Y2AgO2 (I4/mmm, #139) | HSE06 hybrid DFT | average volume per atom: 18 Å³/atom
ScMoN3 (Ama2), +4.5% biaxial strain in the (100) plane | r²SCAN+rVV10 | strain energy: 25.93 meV atom⁻¹ | mean in-plane stress (negative in compression): 5.753 GPa
bismuth niobate (BiNbO4) (C2/c, #15) | DFT-LDA | directional harmonic mean hole mass ⟨1/m_h*⟩⁻¹: 0.711 m_0
TiCuAl (Immm), on the lattice of TiAuAl | DFT (PBEsol) | DOS near E_F (about ±0.2 eV): 0.956 states/eV per atom | directionally averaged bare plasma frequency: 3.676 eV | ρ × λ (directional average): 11.09 10⁻¹⁶ Ω m²
Re2Al (I4/mmm) | DFT-LDA (remark: doubtful) | average Fermi velocity: 4.821 10⁵ m/s
AuInPd (F-43m) | HSE06 hybrid DFT | average volume per atom: 21 Å³/atom
HfZrTiS6 (Cm, #8) | DFT-LDA (remark: doubtful) | electron band mass: 0.68 m_0
MgZn3S3Se (Amm2, #38), -2% (001) biaxial strain | r2SCAN meta-GGA (remark: without LO-TO splitting) | highest phonon wavenumber at q = 0 (without LO–TO splitting): 363 1/cm
Be4CdS5 (I-4m2, #119) | TASK | electron band mass: 0.44 m_0
Hf8Rh2AgAu (I4/mmm), -3% biaxial strain in the (110) plane, other dimensions held | r²SCAN-L | calculated E_gap: 0.0 eV
WRu3 (I4/mmm, #139) | HSE06 hybrid DFT | C13: 254.8 GPa | C33: 552.8 GPa | C44: 246.7 GPa | ν (Hill average): 0.263 | longitudinal wave speed c_L in a polycrystal: 6.498 km s⁻¹ | aggregate shear-wave velocity V_S: 3.686 km s⁻¹
AlB4P4Sb (I-4, #82) | r2SCAN meta-GGA | lowest q = 0 optical phonon frequency ν_opt (minus sign if imaginary): 196.2 1/cm | average lattice thermal conductivity at 300 K: 75.72 W/(m K) | κ_L perpendicular to c at 300 K: 73.53 W/(m K) | c-axis phonon thermal conductivity κ_ph at T = 300 K: 80.11 W/(m K) | average lattice thermal conductivity of the isotopically pure crystal at 300 K: 79.82 W/(m K)
D022 VPt3, +0.75% uniaxial strain parallel to [110] | r2SCAN meta-GGA | average volume per atom: 15 Å³/atom [measured: unstrained VPt3 (I4/mmm): volume 14.58 Å³/atom (diffraction)]
Ca4Bi6O13 (Amm2, #38) | DFT (PBEsol) | lowest q = 0 optical phonon frequency ν_opt (minus sign if imaginary): 48.28 1/cm | orientationally averaged electronic relative permittivity ε_r,∞: 5.620 | isotropically averaged refractive index n(λ → ∞): 2.371
cobalt monoboride (CoB) (P63/mmc, #194), in the unit cell of PtB | PBEsol+SOC | DOS near E_F (about ±0.2 eV): 0.636 states/eV per atom | largest atomic spin magnetic moment: 0.000 μ_B
Y2ScPt6Pd3 (C2/m) | PET-OMat-S (machine-learned potential) | bulk modulus K: 159 GPa